| Compound | Symmetry | Method | Result | measured |
|---|---|---|---|---|
| Cs3TeF | Pm-3m | DFT-r2SCAN | calculated density 4.526 g cm⁻³; average distance from each atom to its closest neighbor 3.167 Å; a 5.849 Å; mean distance d_avg of the 2 nearest atoms from the Cs site 2.924 Å | - |
| Hg2Mg3SSe4 | R3m | DFT-r2SCAN | E_form -1.00 eV/atom | - |
| Rb3ClBr2 | P-3m1 | TM | V/N 38.4 A^3/atom | - |
| MoCl3 (molybdenum trichloride) | R-3c | MACE-MPA-0 (machine-learned potential) | V/N 23.5 A^3/atom | MoCl3 (C2/c): volume = 22.32 Å³/atom (diffraction) |
| RuTaLiSi | F-43m | SCAN | hole conductivity effective mass (directional harmonic mean) 0.581 m_0 | - |
| InPt2Sc | P4/mmm | DFT-PBEsol | a 3.435 Å; lattice parameter c 5.865 Å; calculated density 13.20 g cm⁻³; average distance from each atom to its closest neighbor 2.834 Å | - |
| SnPbSe2 | P4/mmm | DFT-r2SCAN | V/N 28.4 A^3/atom | - |
| MgO (magnesium oxide) | I4/m | DFT-PBEsol | ε(0) 5.1 | MgO (Fm-3m): static permittivity = 9.83 (low frequency) |